DFT results

r2SCAN+U+rVV10 gives orthorhombic RhBr$_{3}$ [Pnma, no. 62] a calculated minimum direct energy gap of 1.25 eV and a calculated E$_{gap}$ with SO coupling of 1.13 eV.
DFT-HSE06 predicts that orthorhombic HfP$_{2}$S$_{6}$ [Fdd2, no. 43] has a calculated minimum direct energy gap of 3.36 eV.
DFT-HSE06 gives triclinic Tl$_{2}$GeS$_{3}$ [P$\bar{1}$, no. 2] a calculated minimum direct energy gap of 2.43 eV.
DFT-HSE06 gives monoclinic ZrW$_{2}$O$_{8}$ [C2/c, no. 15] a calculated minimum direct energy gap of 4.85 eV. Measurements on ZrW2O8 (P213) find a band gap of 4.0 eV (powder).
DFT-HSE06 predicts that hexagonal ordered W$_{0.75}$Mo$_{0.25}$S$_{2}$ [P$\bar{6}$m2, no. 187] has a calculated minimum direct energy gap of 1.87 eV. As measured, W0.75Mo0.25S2 (alloy, P63/mmc) has an optical gap of 1.9 eV (1 layer, reflectance contrast at room temperature).
DFT-HSE06 predicts that orthorhombic Ag$_{2}$CdGeSe$_{4}$ [Pna2$_{1}$, no. 33] has a calculated minimum direct energy gap of 1.23 eV, a mass density of 5.56 g/cm³ and an energy above the lowest-energy combination of other phases of -19 meV atom⁻¹.
DFT-HSE06 predicts that Na4Sr2TiAs4 [Cc] has a calculated minimum direct energy gap of 1.94 eV, a mass density of 3.39 g/cm³ and an energy above the lowest-energy combination of other phases of -19 meV atom⁻¹.
PBE0 gives rhombohedral Ca$_{3}$Al$_{2}$O$_{6}$ [R3, no. 146] a calculated minimum direct energy gap of 5.95 eV, a mass density of 2.95 g/cm³ and an energy above the lowest-energy combination of other phases of 54 meV atom⁻¹. Experiment gives Ca3Al2O6 (cubic, Pa-3) a density of 3.038 g/cm³ (298 K).
DFT-HSE06 gives monoclinic CaMoO$_{4}$ [C2/m, no. 12] a calculated minimum direct energy gap of 5.67 eV, a mass density of 3.28 g/cm³ and an energy above the lowest-energy combination of other phases of 25 meV atom⁻¹. As measured, CaMoO4 (powellite, I41/a) has a density of 4.23 g/cm³ (specific gravity of mineral). As measured, CaMoO4 (tetragonal scheelite, I41/a) has a band gap of 4.5 eV (single crystal, optical absorption).
DFT-HSE06 predicts that triclinic Pr$_{2}$MoB$_{2}$O$_{9}$ [P$\bar{1}$, no. 2] (remark: 4f levels left out) has a calculated minimum direct energy gap of 4.71 eV.
DFT-HSE06 predicts that antifluorite Rb$_{2}$O [Fm$\bar{3}$m, no. 225] has a calculated minimum direct energy gap of 3.37 eV and a calculated E$_{gap}$ with SO coupling of 2.68 eV.
DFT-HSE06 predicts that rock-salt RaSe [Fm-3m] has a calculated minimum direct energy gap of 3.12 eV.
DFT-HSE06 predicts that Ca2HoTaO6 [P21/c] (remark: 4f levels left out) has a calculated minimum direct energy gap of 5.73 eV and a calculated E$_{gap}$ with SO coupling of 5.62 eV.
DFT-HSE06 gives beta-NaFeO2-type MgSiN$_{2}$ a calculated minimum direct energy gap of 6.01 eV. Measurements on MgSiN2 (Pna21) find a smallest direct gap of 6.35 eV (film, optical transmittance).
DFT-r2SCAN predicts that orthorhombic Lu$_{2}$TiO$_{5}$ [Cmcm, no. 63] has a calculated minimum direct energy gap of 3.42 eV.
DFT-HSE06 gives hexagonal BaSn$_{3}$O$_{4}$ [P$\bar{6}$2c, no. 190] a calculated minimum direct energy gap of 2.56 eV.
DFT-HSE06 gives monoclinic BaSiO$_{3}$ [C2/c, no. 15] a calculated minimum direct energy gap of 6.30 eV.
DFT-HSE06 predicts that garnet-type Sr$_{3}$Y$_{2}$Ge$_{3}$O$_{12}$ has a calculated minimum direct energy gap of 5.05 eV and a calculated E$_{gap}$ with SO coupling of 5.05 eV.
DFT-HSE06 gives CdSb2F8 [C2/m] a calculated minimum direct energy gap of 5.57 eV and a calculated E$_{gap}$ with SO coupling of 5.39 eV.
DFT-HSE06 predicts that tetragonal ordered Mg$_{0.2}$Cd$_{0.8}$Te [I$\bar{4}$m2, no. 119] has a calculated minimum direct energy gap of 1.85 eV and a calculated E$_{gap}$ with SO coupling of 1.56 eV.
DFT-HSE06 gives SrV4O10 [P-1] a calculated minimum direct energy gap of 2.08 eV.
DFT-HSE06 predicts that monoclinic Ba$_{3}$Cd$_{2}$P$_{4}$ [C2/m, no. 12] has a calculated minimum direct energy gap of 0.28 eV.
DFT-HSE06 gives cesium fluorochromate [#9] a calculated minimum direct energy gap of 4.44 eV.
DFT-HSE06 gives rhombohedral Li$_{3}$BiS$_{3}$ [R$\bar{3}$, no. 148] a calculated minimum direct energy gap of 3.18 eV and a calculated E$_{gap}$ with SO coupling of 2.23 eV.